Ba<sub>2</sub>ZnSi<sub>2</sub>O<sub>7</sub> [C2/c, monoclinic] by revPBE+D3 -> lattice constant a 8.467 Å, lattice constant b 10.767 Å, lattice constant c 8.485 Å, cell angle β 111.29 degrees
α-samarium metal [R-3m, rhombohedral] by r2SCANh -> lattice constant a 3.705 Å, lattice constant c 26.672 Å [observed: a = 3.621, c = 26.25 Å (α-Sm (rhombohedral), 298 K, hexagonal cell)]
CsDyZnTe<sub>3</sub> [Cmcm, orthorhombic] by HSEsol -> lattice constant a 4.361 Å, lattice constant b 16.830 Å, lattice constant c 11.532 Å [observed: a = 4.384, b = 16.709, c = 11.619 Å (153 K, diffraction, on the paper's own axes)]
α-PdSn<sub>2</sub> by rVV10 -> lattice constant a 6.658 Å, lattice constant c 25.157 Å [observed: a = 6.491, c = 24.353 Å (diffraction)]
gadolinium(III) nitride [Fm-3m, cubic] by PBE0 -> lattice constant a 4.979 Å [observed: a = 4.999 Å]
spinel manganese thiochromite [Fd-3m, cubic] by rev-vdW-DF2 -> lattice constant a 9.977 Å [observed: a = 10.06 Å (spinel)]
Ba<sub>4</sub>Au<sub>3</sub>Ge<sub>20</sub> [Pm-3n, cubic] by BEEF-vdW -> lattice constant a 11.058 Å [observed: a = 10.799 Å (diffraction)]
Co2MnSn [Fm-3m] by optB88-vdW -> lattice constant a 5.977 Å [observed: a = 6 Å (L21, 298 K)]